DFT results

With DFT (r2SCAN), we obtain for B₂Ba₃FLiO₁₁Ta₂ in Amm2, No. 38 an electronic permittivity of 3.58, a lowest optical vibration at Γ of 56 cm⁻¹, a highest vibration at Γ, with the longitudinal shift of 1415 cm⁻¹, a lowest polar vibration of 68 cm⁻¹ and a static birefringence of 1.60.

With r2SCAN+rVV10, we obtain for CsBaP (cesium barium phosphide) in Pbcn, No. 60 (temperature: 300) a lattice thermal conductivity along c at 300 K by the Boltzmann equation in r2SCAN of 0.73 W/(m K).

With DFT (r2SCAN), we obtain for Ti4ZnC3 in P63/mmc a density of 5.08 g/cm³, an energy above competing phases of 28 meV/atom, a cohesive energy of 6.21 eV/atom and a states at Fermi level of 0.25 per eV per atom.

With AMSET (on r2SCAN's bands), we obtain for In₂MgSe₂Te₂ in C2, No. 5 (wavelength: 430, thickness: 400, diameter: 20, bias: 0.8, gap: HSE06, bands: semilocal) a mobility of electrons in the photodiode of 210.7 cm²/(V s) and a mobility of holes in the photodiode of 53.8 cm²/(V s).

Calculations on cubic cesium cadmium bromide with hybrid DFT (HSE06) yield a calculated least direct gap of 2.42 eV. In the lab, CsCdBr3 (P63/mmc) shows an optical gap of 4.1 eV (experimental value quoted from earlier work).

With DFT (r2SCAN), we obtain for V3Mn15Fe3Si7 in R3 a shear modulus of 133 GPa and a Young's modulus of 325 GPa.

Calculations on BiTa7O19 in P-6c2 with hybrid DFT (HSE06) yield a net magnetic moment of 0.0 μB per atom.

Calculations on Sr₂PbNbO₆ (strontium lead niobium oxide) in P2₁/c, No. 14 with DFT (r2SCAN) yield a density of 6.54 g/cm³, an energy above competing phases of 75 meV/atom, a cohesive energy of 5.61 eV/atom and a states at Fermi level of 0.21 per eV per atom.

Calculations on Cs2K2Se in R-3m with DFT (r2SCAN) yield a formation energy of -0.7 eV per atom.

With DFT (r2SCAN), we obtain for SrAl₃ intermetallic in R3̄m, No. 166 a formation energy of -0.2 eV per atom.

With r2SCAN+rVV10 with independent particles and HSE06's gap, we obtain for zirconium triiodide in Pmmn, No. 59 a spread of the onset of absorption between polarisations of 0.31 eV, an electronic permittivity by independent particles of 7.31, a limiting solar efficiency of a film 30 nm thick of 8.6 % and an absorption coefficient at 589 nm of 14.32 per μm.

Calculations on PtSiS in Pbca with r2SCAN+rVV10 yield a lattice thermal conductivity in its best direction at 300 K by the Boltzmann equation in r2SCAN of 39.71 W/(m K).

Calculations on LuTe₂ (lutetium telluride) in C2/m, No. 12 with hybrid DFT (HSE06) yield a calculated band gap of 0.6 eV.

Calculations on Zn₃Be₂S₅ (zinc beryllium sulfide) in Cm, No. 8 with DFT (r2SCAN) yield a shear modulus of 46 GPa and a Young's modulus of 116 GPa.

Calculations on ruthenium monoboride in I4₁md, No. 109 with DFT (r2SCAN) yield a phonon-limited resistivity at 300 K along the best direction in r2SCAN, with any correction for spin-orbit coupling of 26.18 μΩ cm.

With hybrid DFT (HSE06), we obtain for BeWO4 in F-43m a formation energy of -2.4 eV per atom.